* barium iron molybdenum oxide (Ba2FeMoO6) [I4/mmm]: r2SCAN+U calculated energy band gap 0.85 eV
* IrLaSiP [P4/nmm]: r²SCAN heat of formation -0.82 eV/atom
* ordered Rb0.5K1.5O [P4/nmm]: r²SCAN heat of formation -1.13 eV/atom
* S3O4Cl4 [P1]: rev-vdW-DF2 theoretical density 1.93 g/cm^3
* silver mercury oxide (Ag2HgO2) [C2/m]: r2SCAN+rVV10 bulk modulus B0 38 GPa
* cesium tantalum sulfide (CsTaS3) [Cmc21], nonmagnetic calculation: r²SCAN calculated energy band gap 1.48 eV
* strontium nickel phosphide (SrNi2P4) [Fddd]: r²SCAN theoretical density 4.68 g/cm^3, formation energy with respect to competing phases -27 meV/atom, cohesive energy per atom 4.25 eV/atom, density of states at the Fermi level 0.34 per eV per atom
* lanthanum actinium silver phosphide (LaAcAg2P4) [Cm]: r2SCAN+rVV10 atomic volume 21.6 A^3/atom
* Fe2BeSi [Fm-3m], no spin: r²SCAN atomic volume 9.5 A^3/atom
* K3Mn2Sb3O12 [P1]: r2SCAN+U calculated smallest direct gap 1.47 eV
* ZrAg2Ge2O7 [P-1]: r²SCAN calculated energy band gap 2.21 eV
* iron ruthenium phosphide (FeRuP) [Pnma]: r²SCAN theoretical density 8.00 g/cm^3, cohesive energy per atom 5.20 eV/atom, density of states at the Fermi level 0.194 per eV per atom
* ScBO3 [P6322]: r²SCAN net magnetization 0.00 μ_B/atom
* sodium silver fluoride (NaAgF2) [P63/mmc]: r2SCAN+U heat of formation -2.04 eV/atom
* silver cadmium oxide (Ag2CdO2) [P41212]: HSE calculated energy band gap 1.12 eV
* cesium zinc oxide (Cs2Zn3O4) [C2/c]: HSE heat of formation -1.38 eV/atom
* intermetallic Ta4V3 [P6/mmm]: r²SCAN atomic volume 16.2 A^3/atom
* intermetallic LuNi2Bi [Fm-3m]: r²SCAN heat of formation -0.24 eV/atom
* NaSbSe2 [Cc]: HSE calculated energy band gap 1.19 eV; vs experiment: NaSbSe2 (Fm-3m): band gap = 1.3 eV (298 K, approximate)
* Mg3SeO6 [R3]: r²SCAN net magnetization 0.00 μ_B/atom
* PbSnO3 [Imma]: HSE calculated energy band gap 2.90 eV; vs experiment: PbSnO3 (Fd-3m): band gap = 2.8 eV (powder, UV-vis diffuse reflectance)
* Zn4KAsP2 [P4/mmm]: r2SCANh heat of formation -0.41 eV/atom
* rubidium gold fluoride (RbAuF4) [I4/mcm]: PBE0 atomic volume 19.9 A^3/atom; vs experiment: volume = 18.86 Å³/atom (diffraction)
* La2CuMnO6 [P21/c]: r²SCAN theoretical density 6.97 g/cm^3, cohesive energy per atom 5.90 eV/atom, density of states at the Fermi level 0.03 per eV per atom
* FrCsSe2 [Imm2]: HSE calculated smallest direct gap 2.39 eV
* Ni3Li2I2O12 [R-3]: r²SCAN calculated energy band gap 0.00 eV
* intermetallic Er2Rh3Ga [R-3m], H_{i} center: r²SCAN (remark: 4f moments left out) binding energy of a single interstitial H atom 0.23 eV, relaxation volume of one H interstitial 3.7 Å³, difference in total cell magnetic moment (with minus without one interstitial H atom) 0.00 μ_B
* CaCO3 [P-1]: HSE calculated energy band gap 6.82 eV
* LiB3O5 [Amm2]: HSE net magnetization 0.00 μ_B/atom
* barium platinum lead fluoride (BaPtPbF) [P4/nmm]: r²SCAN atomic volume 24.1 A^3/atom
* rubidium uranium nitride (RbUN2) [Imma]: r²SCAN net magnetization 0.00 μ_B/atom
* KNb3Te6 [P-62m]: r2SCAN+rVV10 atomic volume 32.8 A^3/atom